DFT results

When GeHfO8Si2 (space group P2/m) is calculated with MACE-MPA-0+D3(BJ) (machine-learned potential), the Hill-averaged shear modulus GH is 156.1 GPa and the Young's modulus (Voigt–Reuss–Hill average) is 389.7 GPa.
We ran MACE-MPA-0 (machine-learned potential) on FePtNi6 (space group Fm-3m) and found that its Hill-averaged shear modulus GH is 95.11 GPa, its Young's modulus (Voigt–Reuss–Hill average) is 248.8 GPa, its elastic constant C11 is 293.5 GPa, its elastic constant C12 is 176.6 GPa, its elastic constant C44 is 131.8 GPa and its νH is 0.308.
We ran rigid-ion Morse (force field) on O8SiTiZr2 (space group Cmm2) and found that its Hill-averaged shear modulus GH is 131.2 GPa, its Young's modulus (Voigt–Reuss–Hill average) is 336.1 GPa, its νH is 0.281, its longitudinal sound speed in the polycrystalline material is 9.438 km s⁻¹, its polycrystalline transverse sound velocity is 5.208 km s⁻¹ and its ΘD (elastic) is 775.6 K.
We ran PET-OMAD-S (machine-learned potential) on AlTa (space group Cmmm) (remark: doubtful: it relaxed to a cell whose proportions differ from the given one's by over 8%) and found that its Hill-averaged shear modulus GH is 52.33 GPa, its Young's modulus (Voigt–Reuss–Hill average) is 141.4 GPa, its νH is 0.352, its longitudinal sound speed in the polycrystalline material is 4.648 km s⁻¹, its polycrystalline transverse sound velocity is 2.224 km s⁻¹ and its ΘD (elastic) is 293.6 K.
We ran CHGNet 0.3.0 (machine-learned potential) on iridium and found that its Hill-averaged shear modulus GH is 76.31 GPa, its Young's modulus (Voigt–Reuss–Hill average) is 213.4 GPa, its elastic constant C11 is 432.3 GPa, its elastic constant C12 is 309.6 GPa, its elastic constant C44 is 88.30 GPa and its νH is 0.399. Measurements on it find a shear modulus of 210 GPa (fcc), a Young's modulus of 510 GPa (in tension), a C11 of 580 GPa (fcc, 298 K), a C12 of 242 GPa (single crystal, 300 K), a C44 of 256 GPa (single crystal, 300 K) and a Poisson's ratio of 0.26 (fcc, 298 K, annealed).
We ran PET-OMat-S (machine-learned potential) on Ir3RuSi8 (space group Cmmm) and found that its Hill-averaged shear modulus GH is 46.51 GPa and its Young's modulus (Voigt–Reuss–Hill average) is 128.6 GPa.
When CoFe (space group Cmmm) is calculated with EAM (force field), the Hill-averaged shear modulus GH is 68.85 GPa, the Young's modulus (Voigt–Reuss–Hill average) is 184.1 GPa, the energy per atom referenced to the P-6m2 structure is -34.49 meV/atom, the νH is 0.337, the longitudinal sound speed in the polycrystalline material is 5.772 km s⁻¹ and the polycrystalline transverse sound velocity is 2.864 km s⁻¹.
We ran PET-MAD-S 1.6 (machine-learned potential) on Cd4MgS5 (space group I-4) and found that its Hill-averaged shear modulus GH is 15.98 GPa, its Young's modulus (Voigt–Reuss–Hill average) is 44.07 GPa, its elastic constant C11 is 77.34 GPa, its elastic constant C12 is 48.80 GPa, its elastic constant C13 is 55.04 GPa and its elastic constant C33 is 72.01 GPa.
When zinc telluride is calculated with CHGNet 0.3.0 (machine-learned potential), the Hill-averaged shear modulus GH is 6.41 GPa, the Young's modulus (Voigt–Reuss–Hill average) is 18.59 GPa, the elastic constant C11 is 66.85 GPa, the elastic constant C12 is 58.95 GPa, the elastic constant C44 is 8.87 GPa and the νH is 0.450. As measured, it has a shear modulus of 23 GPa (polycrystal, 298 K), a Young's modulus of 61.3 GPa (bulk sample, nanoindentation), a C11 of 71.34 GPa (cubic, single crystal, 298 K), a C12 of 40.7 GPa (cubic), a C44 of 30.8 GPa (cubic) and a Poisson's ratio of 0.31.
We ran PET-OMat-S (machine-learned potential) on Fe3CoS2Se2 (space group Pm) and found that its Hill-averaged shear modulus GH is 60.59 GPa and its Young's modulus (Voigt–Reuss–Hill average) is 155.5 GPa.
When SnZnO2 (space group C2/m) is calculated with MACE-MPA-0 (machine-learned potential), the Hill-averaged shear modulus GH is 23.61 GPa, the Young's modulus (Voigt–Reuss–Hill average) is 63.46 GPa, the νH is 0.344, the longitudinal sound speed in the polycrystalline material is 3.945 km s⁻¹, the polycrystalline transverse sound velocity is 1.923 km s⁻¹ and the ΘD (elastic) is 266.5 K.
We ran SevenNet-0 (machine-learned potential) on InN3Sc2 (space group P-3m1) and found that its Hill-averaged shear modulus GH is 84.39 GPa, its Young's modulus (Voigt–Reuss–Hill average) is 218.2 GPa, its elastic constant C11 is 306.7 GPa, its elastic constant C12 is 123.2 GPa, its elastic constant C13 is 104.7 GPa and its elastic constant C33 is 299.9 GPa.
When B2C2Cd3Ge3 (space group P-6m2) is calculated with PET-OMat-S (machine-learned potential), the Hill-averaged shear modulus GH is 21.24 GPa, the Young's modulus (Voigt–Reuss–Hill average) is 58.75 GPa, the elastic constant C11 is 147.2 GPa, the elastic constant C12 is 95.02 GPa, the elastic constant C13 is 47.80 GPa and the elastic constant C33 is 106.5 GPa.
When HfSSe (space group P3m1) is calculated with SevenNet-0+D3(BJ) (machine-learned potential), the Hill-averaged shear modulus GH is 25.50 GPa, the Young's modulus (Voigt–Reuss–Hill average) is 64.27 GPa, the elastic constant C11 is 115.6 GPa, the elastic constant C12 is 33.95 GPa, the elastic constant C13 is 17.49 GPa and the elastic constant C33 is 59.60 GPa.
We ran MACE-MPA-0 (machine-learned potential) on CdHg2S3 (space group P3m1) and found that its Hill-averaged shear modulus GH is 14.83 GPa, its Young's modulus (Voigt–Reuss–Hill average) is 40.44 GPa, its elastic constant C11 is 76.44 GPa, its elastic constant C12 is 39.33 GPa, its elastic constant C13 is 33.52 GPa and its elastic constant C33 is 79.60 GPa.
When Al3Ga2InN6 (space group P31m) is calculated with MACE-MPA-0 (machine-learned potential), the Hill-averaged shear modulus GH is 97.49 GPa, the Young's modulus (Voigt–Reuss–Hill average) is 245.0 GPa, the elastic constant C11 is 309.2 GPa, the elastic constant C12 is 113.9 GPa, the elastic constant C13 is 78.07 GPa and the elastic constant C33 is 352.4 GPa.
We ran GFN1-xTB (tight binding) on Ga2PAs (space group P-4m2) (on the lattice of Al2PAs) and found that its Hill-averaged shear modulus GH is 37.08 GPa, its Young's modulus (Voigt–Reuss–Hill average) is 98.06 GPa, its elastic constant C11 is 149.8 GPa, its elastic constant C12 is 50.77 GPa, its elastic constant C13 is 75.72 GPa and its elastic constant C33 is 124.2 GPa.
When CGeSn2 (space group P3m1) is calculated with DFT-PBE, the Hill-averaged shear modulus GH is 34.50 GPa, the Young's modulus (Voigt–Reuss–Hill average) is 87.35 GPa, the elastic constant C11 is 104.1 GPa, the elastic constant C12 is 42.83 GPa, the elastic constant C13 is 31.50 GPa and the elastic constant C33 is 142.6 GPa.
We ran PET-OMAD-S (machine-learned potential) on AuInLi6S4 (space group R-3) and found that its Hill-averaged shear modulus GH is 5.60 GPa, its Young's modulus (Voigt–Reuss–Hill average) is 15.75 GPa, its elastic constant C11 is 37.40 GPa, its elastic constant C12 is 25.99 GPa, its elastic constant C13 is 16.21 GPa and its elastic constant C33 is 65.92 GPa.
We ran MACE-MPA-0 (machine-learned potential) on Ge4O8SnW (space group P2/m) (remark: doubtful: it relaxed to a cell whose proportions differ from the given one's by over 8%) and found that its Hill-averaged shear modulus GH is 24.88 GPa, its Young's modulus (Voigt–Reuss–Hill average) is 66.58 GPa, its νH is 0.338, its longitudinal sound speed in the polycrystalline material is 4.299 km s⁻¹, its polycrystalline transverse sound velocity is 2.125 km s⁻¹ and its ΘD (elastic) is 284.7 K.
When WZ aluminum arsenide is calculated with DFT (LDA), the Hill-averaged shear modulus GH is 39.39 GPa, the Young's modulus (Voigt–Reuss–Hill average) is 100.6 GPa and the total energy per atom referenced to the zinc-blende (B3) structure is 5.08 meV/atom. Experiment gives AlAs (F-43m) a shear modulus of 44 GPa and a Young's modulus of 116 GPa.
When Ag2In2SeTe3 (space group Pm) (Pm order with 58% unlike pairs) is calculated with PET-MAD-S 1.6 (machine-learned potential), the Hill-averaged shear modulus GH is 11.29 GPa, the Young's modulus (Voigt–Reuss–Hill average) is 31.00 GPa, the ω_max(Γ) of the simulation cell is 226.2 cm^-1 and the ΔE vs. C2 order is 33.71 meV/atom.
When GaInSe2 (space group R3m) is calculated with MACE-MPA-0+D3(BJ) (machine-learned potential), the Hill-averaged shear modulus GH is 19.90 GPa, the Young's modulus (Voigt–Reuss–Hill average) is 49.94 GPa, the elastic constant C11 is 77.95 GPa, the elastic constant C12 is 26.85 GPa, the elastic constant C13 is 12.48 GPa and the elastic constant C33 is 54.55 GPa.
When HgTe2Zn (space group P3m1) is calculated with DFT-PBEsol, the Hill-averaged shear modulus GH is 17.12 GPa, the Young's modulus (Voigt–Reuss–Hill average) is 45.51 GPa, the elastic constant C11 is 66.46 GPa, the elastic constant C12 is 34.67 GPa, the elastic constant C13 is 28.26 GPa and the elastic constant C33 is 85.44 GPa.
When PdPtTi2 (space group Pmm2) is calculated with MACE-MPA-0 (machine-learned potential), the Hill-averaged shear modulus GH is 39.84 GPa, the Young's modulus (Voigt–Reuss–Hill average) is 110.7 GPa, the νH is 0.390, the longitudinal sound speed in the polycrystalline material is 4.568 km s⁻¹, the polycrystalline transverse sound velocity is 1.941 km s⁻¹ and the ΘD (elastic) is 261.4 K.
When boron phosphide (space group P-6m2) is calculated with rev-vdW-DF2, the Hill-averaged shear modulus GH is 47.13 GPa, the Young's modulus (Voigt–Reuss–Hill average) is 115.7 GPa, the elastic constant C11 is 405.8 GPa, the elastic constant C12 is 109.8 GPa and the elastic constant C13 is -1.19 GPa. As measured, BP (F-43m) has a shear modulus of 157 GPa (polycrystal, derived from nanoindentation modulus and X-ray bulk modulus) and a Young's modulus of 324 GPa.
We ran PBE+D3(BJ) on trigonal selenium (remark: doubtful: it relaxed to a cell whose proportions differ from the given one's by over 8%) and found that its Hill-averaged shear modulus GH is 19.42 GPa, its Young's modulus (Voigt–Reuss–Hill average) is 47.39 GPa, its elastic constant C11 is 36.84 GPa, its elastic constant C12 is 9.61 GPa and its elastic constant C13 is 27.29 GPa. Experimentally, it has a shear modulus of 9 GPa, a Young's modulus of 24 GPa, a C11 of 19.8 GPa (single crystal), a C12 of 7.3 GPa (trigonal, single crystal, 298 K) and a C13 of 20.2 GPa (at room temperature, on a single crystal).
When NSiTiZr (space group R3m) is calculated with PET-OMat-S (machine-learned potential), the Hill-averaged shear modulus GH is 41.70 GPa, the Young's modulus (Voigt–Reuss–Hill average) is 114.7 GPa, the elastic constant C11 is 218.0 GPa, the elastic constant C12 is 115.2 GPa, the elastic constant C13 is 117.4 GPa and the elastic constant C33 is 253.8 GPa.
When ReO3-type scandium fluoride is calculated with PET-OMAD-S (machine-learned potential), the Hill-averaged shear modulus GH is 41.97 GPa, the Young's modulus (Voigt–Reuss–Hill average) is 109.5 GPa, the elastic constant C11 is 245.9 GPa, the elastic constant C12 is 16.74 GPa, the elastic constant C44 is 18.08 GPa and the νH is 0.304.
When cubic perovskite cesium tin bromide is calculated with DFT-PBEsol, the Hill-averaged shear modulus GH is 9.39 GPa, the Young's modulus (Voigt–Reuss–Hill average) is 24.74 GPa, the elastic constant C11 is 52.86 GPa, the elastic constant C12 is 7.39 GPa and the elastic constant C44 is 4.69 GPa.
When iron palladium (space group P-6m2) is calculated with MACE-MPA-0 (machine-learned potential), the Hill-averaged shear modulus GH is 60.35 GPa, the Young's modulus (Voigt–Reuss–Hill average) is 161.5 GPa, the elastic constant C11 is 254.2 GPa, the elastic constant C12 is 140.2 GPa, the elastic constant C13 is 99.06 GPa and the elastic constant C33 is 310.7 GPa.
When Al4MgO8Zn (space group F-43m) is calculated with rigid-ion Morse (force field), the Hill-averaged shear modulus GH is 83.64 GPa, the Young's modulus (Voigt–Reuss–Hill average) is 222.5 GPa, the elastic constant C11 is 280.3 GPa, the elastic constant C12 is 187.9 GPa, the elastic constant C44 is 124.4 GPa and the νH is 0.330.